| Compound | Symmetry | Case | Functional | Remark | Volume per atom [Å3/atom] | measured |
|---|---|---|---|---|---|---|
| CoNiTe2 | P-3m1, no. 164 | ε_[0001] = -2%, uniaxial | SevenNet-l3i5 (machine-learned potential) | - | 17.8 | - |
| ordered In0.5Ga0.5As | P3m1, no. 156 | - | vdW-DF-cx | - | 26.4 | - |
| ordered InAs0.125P0.125Sb0.75 | Imm2, no. 44 | - | r2SCAN meta-GGA | - | 33.1 | - |
| NbAlB4 | Pmmm, no. 47 | - | revPBE | - | 8.9 | - |
| Fe4Ni | Fmmm, no. 69 | (001) biaxial strain, ε = +1% | DFT (PBEsol) | - | 11.0 | - |
| Ag3AsS3 | C2/c, no. 15 | - | r2SCAN meta-GGA | - | 21.7 | volume 21.53 Å³/atom (diffraction) |
| MnPTe3 | C2/m | -1% biaxial strain in the (001) plane | rev-vdW-DF2 | - | 25.9 | - |
| Tl2Te5 | I4/m, no. 87 | - | DFT-LDA | - | 33.3 | - |
| hexagonal TaB2 | - | - | PW91 | - | 9.2 | volume 8.98 Å³/atom (diffraction) |
| body-centered cubic Mo | - | - | DFT (PBE) | - | 15.8 | volume 15.58 Å³/atom (diffraction) |
| TiSi2O6 | C222, no. 21 | - | DFT (PBEsol) | - | 15.7 | - |
| Mo2Co | Fm-3m, no. 225 | - | SevenNet-l3i5 (machine-learned potential) | not the ground state | 15.8 | - |
| AuSbAsCl | P3m1, no. 156 | under an applied pressure of 6 GPa | PBE+D3(BJ) | - | 20.7 | - |
| L10 AuAg | - | ε_[100] = -1.5%, uniaxial | PBE+D3(BJ) | - | 16.9 | - |
| TiTaSiGe | Cm, no. 8 | - | revPBE | - | 16.3 | - |
| antifluorite Li2Te | - | - | DFT (PBE) | - | 23.0 | volume 22.93 Å³/atom (diffraction) |
| Pb2SnTiO6 | Pmm2, no. 25 | - | DFT (PBE) | - | 13.7 | - |
| ordered Si2.5Ge0.5C2 | Imm2, no. 44 | ε_[010] = -3%, uniaxial | r2SCAN meta-GGA | - | 11.7 | - |
| BaPbHfZrO6 | Pmmm, no. 47 | ε_[010] = -1%, uniaxial | DFT (PBEsol) | - | 14.2 | - |
| RbMnSb | P4/nmm, no. 129 | - | SevenNet-0 (machine-learned potential) | - | 33.6 | volume 31.60 Å³/atom (diffraction) |
| NaMgAs | P4/nmm | - | DFT (PBEsol) | - | 22.7 | volume 23.18 Å³/atom (diffraction) |
| GaNbC2 | R3m, no. 160 | - | r2SCAN+rVV10 | - | 13.4 | - |
| Pb2InVO6 | P4/mmm, no. 123 | under an applied pressure of 4 GPa | DFT (PBE) | - | 13.1 | - |
| w-BN | P63mc | -1.5% uniaxial strain along [11-20] | non-SCC DFTB (tight binding) | - | 6.3 | unstrained BN (F-43m): volume 5.91 Å³/atom (diffraction) |